TaVS5 (I4mm), at 3 GPa by PBE => theoretical energy band gap 0.00 eV
ordered Ge0.5Si2.5N4 (Pm, monoclinic), +2% uniaxial strain along [100], other dimensions held by HSE06@PBE => theoretical energy band gap 5.29 eV
Li2GeMoSe6 (R-3, rhombohedral) by LDA => theoretical energy band gap 0.00 eV
Ni3PtGeSi3 (Pm, monoclinic), +1.5% biaxial strain in the (001) plane by WC => theoretical energy band gap 0.00 eV
VSTe (P3m1, trigonal), on the lattice of HfSTe by r2SCAN+rVV10 => theoretical energy band gap 0.00 eV
Hf2ScKO6 (P4/mmm, tetragonal) by PBEsol => theoretical energy band gap 1.80 eV
RbMgF3 (rubidium magnesium fluoride) (Pm-3m, cubic) by LDA => theoretical energy band gap 7.51 eV
AgKBr2 (P-3m1, trigonal) by PBE => theoretical energy band gap 2.22 eV
ordered MgBr1.5I0.5 (P3m1, trigonal), -1.5% uniaxial strain along [11-20] by PBE+D3 => theoretical energy band gap 2.95 eV
cubic PTO (Pm-3m, cubic) by GW (G0W0@PBE) => theoretical energy band gap 3.06 eV
Al2Ga (P-3m1, trigonal), +2.4% biaxial strain in the (0001) plane by BLYP => theoretical energy band gap 0.00 eV
Ir3Ge7-type molybdenum antimonide, at 4 GPa by AM05 => theoretical energy band gap 0.00 eV
ordered GaSe0.25S0.75 (P3m1, trigonal), +1.6% biaxial strain in the (0001) plane by PBE+D3 => theoretical energy band gap 0.96 eV
Lu2Si2O7 (lutetium pyrosilicate) (C2/m, monoclinic) by LAK => theoretical energy band gap 5.35 eV; vs expt.: optical gap 7.15 eV (10 K, exciton peak in synchrotron VUV luminescence excitation)
rock-salt potassium fluoride, +2.4% biaxial strain in the (001) plane, other dimensions held by GW (G0W0@LDA) => theoretical energy band gap 9.92 eV; vs expt.: unstrained KF (NaCl structure, Fm-3m): band gap 11.0 eV (approximate value)
ordered Zr0.5Ti0.5O2 (P-4m2, tetragonal) by PW91 => theoretical energy band gap 2.32 eV; vs expt.: Zr0.5Ti0.5O2 (alloy, Pbcn): band gap 3.65 eV (diffuse reflectance at room temperature)